Calculated properties

At the LAK level, Sr3Al2Se6 in I4/mmm shows a density of states within about 0.4 eV of the Fermi level of 0.076 states/eV per atom.

At the r2SCAN level, L12 ScAl3 in Pm-3m shows a density of states within about 0.4 eV of the Fermi level of 0.306 states/eV per atom, a shear modulus (Hill average) of 80.12 GPa, a Young's modulus (Hill average) of 187.3 GPa, an elastic constant C11 of 198.2 GPa, an elastic constant C12 of 42.39 GPa and an elastic constant C44 of 81.63 GPa. Measurements on it find a shear modulus of 68 GPa and a Young's modulus of 166 GPa (295 K).

According to r2SCAN+D3(BJ)-ATM, SrCuO2 in Cmmm has a density of states within about 0.4 eV of the Fermi level of 0.182 states/eV per atom.

According to r2SCAN+rVV10, V3AlC2 in P63/mmc has a density of states within about 0.4 eV of the Fermi level of 0.474 states/eV per atom.

At the r2SCAN+SOC level, TiVC in I-42d shows a density of states within about 0.4 eV of the Fermi level of 0.520 states/eV per atom.

At the r2SCAN level, Ta2CrRuN2 in P4mm shows a density of states within about 0.4 eV of the Fermi level of 0.677 states/eV per atom, a highest zone-centre vibration of the computed cell of 613.8 cm⁻¹ and an energy of mixing from TaCrN and TaRuN in the P4/nmm structure of 17.85 meV/atom.

At the optB88-vdW level, Ta3Sn in Cmmm shows a density of states within about 0.4 eV of the Fermi level of 0.707 states/eV per atom.

According to LDA, rock-salt TiN in Fm-3m has a density of states within about 0.4 eV of the Fermi level of 0.393 states/eV per atom.